First-principles data

At the HSE06 level, hexagonal caesium magnesium chloride in P63/mmc (remark: without LO-TO splitting) shows an ω_max(Γ) of 374 1/cm.
At the r²SCAN level, HfSn2PtS8 in C2/m (+3% biaxial strain in the (100) plane) (remark: without LO-TO splitting) shows an ω_max(Γ) of 337 1/cm.
According to PET-OMat-S (machine-learned potential), Al5Hf in Cmmm (+2% strain along the [001] axis, no transverse cell relaxation) (remark: without LO-TO splitting) has an ω_max(Γ) of 289 1/cm.
At the LDA level, Sc2TeS in P63/mmc (remark: without LO-TO splitting) shows an ω_max(Γ) of 371 1/cm.
According to PBEsol, Ga4BNP4 in R3m (remark: without LO-TO splitting) has an ω_max(Γ) of 714 1/cm.
According to PBEsol, Ba2MgIn3 in Cm (+1.5% biaxial strain in the (001) plane) (remark: without LO-TO splitting) has an ω_max(Γ) of 209 1/cm.
At the r²SCAN level, AuAgBa2O4 in C2/m (remark: without LO-TO splitting) shows an ω_max(Γ) of 550 1/cm.
At the HSE06 level, D022 TaPd3 in I4/mmm (remark: without LO-TO splitting) shows an ω_max(Γ) of 220 1/cm.
According to PET-OMat-S (machine-learned potential), TaTlBa2O6 in Fm-3m (+1.6% strain applied along the [001] axis) (remark: without LO-TO splitting) has an ω_max(Γ) of 762 1/cm.
At the r²SCAN level, gallium orthoniobate in C2/m (remark: without LO-TO splitting) shows an ω_max(Γ) of 926 1/cm.
According to r2SCAN+D3(BJ), ordered W0.5Mo0.5S2 in P-6m2 (-1% strain applied along the [11-20] axis) (remark: without LO-TO splitting) has an ω_max(Γ) of 476 1/cm.
At the r2SCAN+rVV10 level, Sc2STeSe in P2/m (remark: without LO-TO splitting) shows an ω_max(Γ) of 301 1/cm.
According to PBEsol, Zn2CuZr3 in P4/mmm (lattice fixed to that of Ti3CuZn2) (remark: without LO-TO splitting) has an ω_max(Γ) of 276 1/cm.
According to Tersoff (force field), ordered Si0.5Ge0.5 in P3m1 (remark: without LO-TO splitting) has an ω_max(Γ) of 447 1/cm. As measured, Si0.5Ge0.5 (diamond-type random alloy, Fd-3m) has a highest zone-centre phonon of 490 cm⁻¹ (film, 300 K, Raman scattering).
At the r²SCAN level, Sn3CdRh2 in Fmmm (remark: without LO-TO splitting) shows an ω_max(Γ) of 219 1/cm.
According to PET-OMAD-S (machine-learned potential), scheelite-type calcium molybdenum oxide in I41/a (+1.5% strain applied along the [110] axis) (remark: without LO-TO splitting) has an ω_max(Γ) of 862 1/cm. In experiments on unstrained CaMoO4 (I41/a), the highest zone-centre phonon is 877 cm⁻¹ (Raman spectroscopy).
At the PBEsol level, GeSiC2 in R3m (+0.5% uniaxial strain along [0001]) (remark: without LO-TO splitting) shows an ω_max(Γ) of 919 1/cm.
According to HSE06, AlGa2As3 in P3m1 ((0001) in-plane biaxial strain of +1.2%) (remark: without LO-TO splitting) has an ω_max(Γ) of 380 1/cm.
At the GFN1-xTB (tight binding) level, WMo2Se6 in Cm (at 1 GPa) (remark: doubtful: it relaxed to a cell whose proportions differ from the given one's by over 8%; without LO-TO splitting) shows an ω_max(Γ) of 303 1/cm.
At the HSE06 level, ordered In2Se2.5S0.5 in Pm (remark: without LO-TO splitting) shows an ω_max(Γ) of 332 1/cm.
At the PBEsol level, AuRuNb6 in Pm-3 (remark: without LO-TO splitting) shows an ω_max(Γ) of 279 1/cm.
According to PET-OMat-S (machine-learned potential), ordered TaSi0.5Ge0.5 in Cmmm (remark: without LO-TO splitting) has an ω_max(Γ) of 381 1/cm.
At the HSE06 level, MgYPdGa in F-43m (remark: without LO-TO splitting) shows an ω_max(Γ) of 222 1/cm.
According to PBEsol, Co2MgB2 in I4/mmm (remark: without LO-TO splitting) has an ω_max(Γ) of 577 1/cm.